DFT results

We ran LDA+U on Pb2HfTiO6 (space group Cm) and found that its mean atomic volume is 13.8 Å³ per atom.

We ran DFT (r2SCAN) on Ga2AlP2Bi (space group I-4m2) and found that its mean atomic volume is 23.7 Å³ per atom.

When Nb4S3Se5 (space group P3m1) (+2.4% uniaxial strain along [1-100]) is calculated with rVV10, the mean atomic volume is 22.2 Å³ per atom.

We ran DFT (r2SCAN) on hexagonal cesium potassium palladium germanide (CsKPdGe2) (space group #187) and found that its mean atomic volume is 42.4 Å³ per atom.

When trigonal lanthanum zirconium nickel germanide (LaZrNi2Ge2) (space group #164) is calculated with optPBE-vdW, the mean atomic volume is 18.8 Å³ per atom.

When trigonal calcium zinc phosphide (CaZn2P2) (space group #164) (+4.5% uniaxial strain along [11-20]) is calculated with optB88-vdW, the mean atomic volume is 20.0 Å³ per atom. When unstrained CaZn2P2 (P-3m1) is measured, the volume is 19.31 Å³/atom (diffraction).

We ran r2SCAN+D3(BJ)-ATM on CaAg4P2 (space group Cmmm) (+0.8% biaxial strain in the (001) plane) and found that its mean atomic volume is 18.2 Å³ per atom.

We ran r2SCAN+D4 on InTe (space group R3m) and found that its mean atomic volume is 36.3 Å³ per atom. As measured, InTe (Fm-3m) has a volume of 29.22 Å³/atom (diffraction).

We ran SevenNet-0 (machine-learned potential) on rhombohedral Ga5AlP2As4 (space group #146) and found that its mean atomic volume is 22.7 Å³ per atom.

We ran DFT (r2SCAN) on monoclinic zirconium niobium tungsten carbide (ZrNbW2C2) (space group #6) and found that its mean atomic volume is 13.8 Å³ per atom.

We ran hybrid DFT (HSE06) on orthorhombic zirconium niobium nitride (ZrNbN2) (space group #51) and found that its mean atomic volume is 11.1 Å³ per atom.

We ran vdW-DF-cx on rhombohedral intermetallic Au5Sn (space group #155) and found that its mean atomic volume is 18.1 Å³ per atom. In experiments on Au5Sn (R32), the volume is 17.88 Å³/atom (diffraction).

When SnGeTe3 (space group P-31m) is calculated with optB86b-vdW, the mean atomic volume is 31.6 Å³ per atom.

When trigonal ordered Sn0.25Ge0.75 (space group #156) (-1% uniaxial strain along [11-20]) is calculated with MACE-MPA-0 (machine-learned potential), the mean atomic volume is 26.2 Å³ per atom.

When Li3PO4 (space group I-42m) is calculated with DFT (PBEsol), the mean atomic volume is 9.6 Å³ per atom. As measured, Li3PO4 (Pnma) has a volume of 9.85 Å³/atom (diffraction).

When tetragonal MgCd4Se2Te3 (space group #119) is calculated with HISS, the mean atomic volume is 31.6 Å³ per atom.

When tetragonal intermetallic Ru2Al3 (space group #139) (-2% uniaxial strain along [100]) is calculated with r2SCAN-L, the mean atomic volume is 13.5 Å³ per atom.

When α-V2O5 is calculated with hybrid DFT (HSE06) (remark: doubtful: it relaxed to a cell whose proportions differ from the given one's by over 8%), the mean atomic volume is 13.8 Å³ per atom. Experimentally, it has a volume of 12.91 Å³/atom (diffraction).

We ran DFT (r2SCAN) on rhombohedral ordered Pd3Te0.5Se1.5 (space group #146) and found that its mean atomic volume is 19.5 Å³ per atom.

When CoCu8 (space group I4/mmm) is calculated with DFT (r2SCAN), the mean atomic volume is 11.5 Å³ per atom.

When orthorhombic intermetallic TaVGa (space group #74) is calculated with MACE-MPA-0 (machine-learned potential), the mean atomic volume is 15.3 Å³ per atom.

When cubic intermetallic ZrIrZnIn (space group #216) is calculated with PET-OMat-S (machine-learned potential), the mean atomic volume is 17.7 Å³ per atom.

We ran DFT (r2SCAN) on trigonal potassium strontium rhodium fluoride (KSrRhF6) (space group #149) (+0.5% biaxial strain in the (11-20) plane) and found that its mean atomic volume is 16.6 Å³ per atom.

We ran DFT (PBEsol) on tetragonal calcium magnesium tungsten oxide (CaMgW2O8) (space group #82) and found that its mean atomic volume is 11.8 Å³ per atom.